Computed values

Experiment gives unstrained SiO2 (P42/mnm) an optical gap of 8.75 eV (single crystal, 290 K, optical absorption threshold). With DFT-HSE06, we obtain for ideal β-cristobalite silica ((110) biaxial strain, ε∥ = +2%, ε⊥ = 0) a computed smallest direct gap of 6.887 eV.
With RPBE, we obtain for TiSi5N8 (space group I-4) (remark: doubtful: it includes the strain energy of another functional's geometry) a formation energy of -0.92 eV per atom.
With HSE06@PBE, we obtain for AlBN2 (space group R3m) ((0001) in-plane biaxial strain of +1%) a computed smallest direct gap of 5.455 eV.
Calculations on Ge2AlTaO6 (space group Fm-3m) with MACE-MPA-0 (machine-learned potential) yield a volume of 11.6 Å³ per atom.